K2Au2I3Br3 (Fmm2), constrained to the K2Au2I3Cl3 lattice
functional: PBE
calculated band gap: 0.34 eV

RuRhTi2 (P4/mmm)
functional: PBEsol
volume: 14.3 Å³/atom

Co3SeSn2Te (R3m), biaxial ε_∥ = -3%, (10-10) plane
functional: PBEsol
volume: 16.4 Å³/atom

ZrSi3C2Ge2 (P3m1)
functional: PET-OMAD-S (machine-learned potential)
remark: without LO-TO splitting
highest zone-center phonon frequency: 795 cm-1

diopside (calcium magnesium metasilicate) (C2/c), biaxial ε_∥ = -2%, (001) plane
functional: rigid-ion Morse (force field)
volume: 10.9 Å³/atom
observed: unstrained CaMgSi2O6 (C2/c): volume = 10.93 Å³/atom (10 K, diffraction)

α-boron suboxide, uniaxial strain ∥ [0001]: -4.5%, transverse dimensions constant
functional: r2SCAN
mean electron effective mass: 0.33 m_e

dhcp aluminum, (0001) plane strained biaxially by +3%, remaining dimensions unchanged
functional: r2SCAN
lowest optical phonon at the zone centre (negative if imaginary): 90.49 cm⁻¹

Al4PAs3 (R3m)
functional: PET-OMAD-S (machine-learned potential)
elastic constant C44: 32.86 GPa
Poisson's ratio (Hill average): 0.276
Vickers hardness (empirical estimate): 5.647 GPa
longitudinal speed of sound in a polycrystal: 5.968 km/s
transverse speed of sound in a polycrystal: 3.320 km/s
elastic Debye temperature: 391.4 K